According to r²SCAN, BaSn4AsTe4 (space group R-3m) has a net moment of 0.00 μB/atom.
At the r2SCAN+U level, orthorhombic Cr₂AgO₇ (space group Cmcm) shows a volume of 17.3 Å³/atom.
According to PBE, stannite Cu2CdSnS4 (space group I-42m) has an energy of formation of -0.42 eV/atom.
According to r2SCAN+U, orthorhombic NiNaO₂ (space group Pmmn) has a net moment of 0.00 μB/atom.
At the PBE level, double perovskite WCuSr₂O₆ shows a net moment of 0.00 μB/atom.
According to r2SCAN+rVV10, 3R-Ta₂CS₂ (space group R3̄m) has a density of 9.19 g/cm³, an energy above competing phases of 45 meV/atom, a cohesive energy of 7.15 eV/atom and a states at Fermi level of 0.13 per eV per atom.
At the r2SCAN+rVV10 level, orthorhombic CdHgTe₂ (space group Pmn2₁) shows a density of 7.06 g/cm³ and a cohesive energy of 2.08 eV/atom.
According to rev-vdW-DF2, rhombohedral CuBr (space group R3m) has an energy of formation of -0.19 eV/atom. When CuBr (sphalerite, F-43m) is measured, the formation enthalpy is -104.6 kJ/mol.
According to GW (G0W0@HSE06), rhombohedral TlTeBrF₆ (space group R3m) (start: HSE06) has a calculated band gap of 4.84 eV.
At the r2SCAN+rVV10 level, rock-salt RbCl shows a bulk modulus of 19 GPa. Experimentally, it has a bulk modulus of 15.58 GPa (NaCl structure, ultrasonic).
According to LDA, triclinic SrPb₂PF₁₁ (space group P1) has a volume of 15.1 Å³/atom.
At the HSE06 level, cubic BiBO₃ (space group P2₁3) shows a calculated least direct gap of 5.46 eV and a density of 3.60 g/cm³.
According to r²SCAN, rhombohedral ZrCaN₂ (space group R3̄m) (without spin polarization) has a density of 4.98 g/cm³ and a cohesive energy of 6.10 eV/atom.
At the r2SCAN+rVV10 level, trigonal MnMg₂C₂ (space group P3̄m1) shows an energy of formation of 0.34 eV/atom.
According to PBE, rhombohedral BiNaF₆ (space group R3̄) has a volume of 18.9 Å³/atom. Experimentally, it has a volume of 16.36 Å³/atom (diffraction).
According to r²SCAN, thortveitite-type Y₂Si₂O₇ has a density of 4.01 g/cm³, an energy above competing phases of -23 meV/atom and a cohesive energy of 6.91 eV/atom. Measurements on Y2Si2O7 (C2/m) find a density of 4.05 g/cm³ (keiviite, monoclinic, thortveitite group).